LiTlS (P3m1) by r2SCAN meta-GGA (remark: doubtful) -> CBM effective mass 0.50 m₀
NaCaLaBr6 (P3) by vdW-DF -> ΔH_f -2.45 eV atom⁻¹
L12 PtNi3 (Pm-3m), +2% biaxial strain in the (110) plane by MEAM (force field) (remark: without LO-TO splitting) -> highest optical phonon frequency at Γ 270 cm⁻¹
Pt2AsTe (P-6m2) by GGA-PBEsol -> basal-plane ρλ 10.31 10⁻¹⁶ Ω m², ρλ along the c-axis 7.883 10⁻¹⁶ Ω m²
ZnCuSb2 (Amm2) by PET-OMat-S (machine-learned potential) -> isotropic shear modulus μ (Hill approximation) 21.09 GPa, Hill-averaged Young's modulus 55.06 GPa, Poisson's ratio (Hill) 0.305, longitudinal sound velocity v_l (polycrystalline) 3.329 km s⁻¹, transverse acoustic velocity v_T in polycrystalline form 1.762 km s⁻¹, Debye temperature from elastic constants 206.9 K
gallium nitride, +6.75% shear strain between [11-20] and [1-100] by r2SCAN meta-GGA (remark: without LO-TO splitting) -> highest optical phonon frequency at Γ 696 cm⁻¹ [measured: unstrained GaN (P63mc): highest zone-centre phonon = 692 cm⁻¹ (300 K, inelastic x-ray scattering)]
CoPd3Si8 (Cmmm), on the lattice of CoNi3Si8 by r2SCAN meta-GGA -> average nearest-neighbor distance ⟨d_NN⟩ 2.256 Å, average distance from the Pd site to its 8 nearest neighbors 2.348 Å
FeCd2Ag (P4/mmm), +1% biaxial strain in the (001) plane by r2SCAN meta-GGA -> density of states within about 0.2 eV of the Fermi energy 0.490 states/eV per atom, average electron speed at the Fermi level 6.046 10⁵ m/s, spin polarization P close to the Fermi level -42.52 %, maximum spin magnetic moment on a single atom 3.040 μ_B, energy relative to the unstrained structure 0.792 meV per atom, half-trace of the in-plane stress tensor (compression negative) 0.414 GPa
BiSbNb2O8 (I-4) by SevenNet-0 (machine-learned potential) -> V/N 13.6 Å3/atom
Ti4Ta4CrMo (P-1) by HSE06 hybrid DFT -> ΔH_f 0.08 eV atom⁻¹
magnesium tin nitride (I-42d), +1% uniaxial strain along [100] by PET-MAD-S 1.6 (machine-learned potential) -> energy relative to the unstrained structure 0.463 meV per atom, uniaxial stress (tension positive) 1.048 GPa
Cs2Rb2AuI2Br (Cmmm) by PET-MAD-S 1.6+D3(BJ) (machine-learned potential) -> V/N 48.5 Å3/atom
AlPd3 (R-3m) by BEEF-vdW -> V/N 15.2 Å3/atom
NiLi7 (Fm-3m) by GGA-PBEsol -> ΔH_f 0.10 eV atom⁻¹
LiCa2NSe (P4/mmm) by SCAN+rVV10 -> calculated energy gap 1.16 eV
ordered BaYAgSe0.5S2.5 (Cm), on the lattice of Ba2La2Ag2SeS5 by GGA-PBEsol (remark: without LO-TO splitting) -> highest optical phonon frequency at Γ 255 cm⁻¹